Simulation summary

Ag2Zn(CO3)2 (R-3)
functional: r2SCAN
atomic volume: 11.1 A^3/atom

RhBi3 (Pnma, No. 62)
functional: r²SCAN+rVV10
atomic volume: 26.9 A^3/atom

BaAuBO3 (C2/m, No. 12)
functional: r2SCAN
atomic volume: 18.1 A^3/atom

Li7Rh6In3 (R-3m, No. 166)
functional: r2SCAN
atomic volume: 14.3 A^3/atom

RbAuF4 (I4/mcm, No. 140)
functional: PBE0
atomic volume: 19.9 A^3/atom
expt.: volume 18.86 Å³/atom (diffraction)

Cs2HfTe6 (R32, No. 155)
functional: r²SCAN+rVV10
atomic volume: 45.6 A^3/atom

LuPt2Si2 (Fmmm)
functional: r2SCAN
atomic volume: 16.9 A^3/atom
expt.: LuPt2Si2 (I4/mmm): volume 16.67 Å³/atom (diffraction)

SrEuSe2 (R-3m, No. 166)
functional: r²SCAN+rVV10
atomic volume: 29.4 A^3/atom